DFT results

formula, space group, system, lab value, theory, remark, mean atomic volume [Å^3/atom]
orthorhombic AlPd, "Pmmn, no. 59", -, -, PBEsol, -, 14.6
tetragonal O₃PbTi, "P4mm, no. 99", uniaxial strain ε = -0.75% along [110], "unstrained O3PbTi (P4mm): volume = 12.66 Å³/atom (90 K, diffraction)", r2SCAN, -, 13.1
white tin (Sn), -, uniaxial strain ε = +3% along [110], unstrained Sn (I41/amd): volume = 27.05 Å³/atom (diffraction), optB88-vdW, -, 28.8
KH4WNS4, I-4, -, -, rVV10, -, 19.6
rhombohedral FeNaO₆Pb₂, "R3, no. 146", -, -, optPBE-vdW, doubtful, 13.1
LiVOsPb, F-43m, -, -, MS-PBEl, -, 15.5
trigonal Ag₂HfP₂, "P3̄m1, no. 164", -, -, PET-MAD-S 1.6 (machine-learned potential), -, 18.3
trigonal As₆GaIn₃Sb₂, "P3m1, no. 156", -, -, r²SCAN+D4, -, 28.3
tetragonal MnNb₄, "I4/m, no. 87", under biaxial strain of +3% in the (001) plane, -, HSE06, -, 17.0
tetragonal CGe₂Si, "P4̄m2, no. 115", -, -, PBEsol, -, 16.3
CaLuSeS, R3m, -, -, r2SCAN, -, 22.3
monoclinic AgAuPt₈, "P2/m, no. 10", -, -, PBEsol, -, 15.3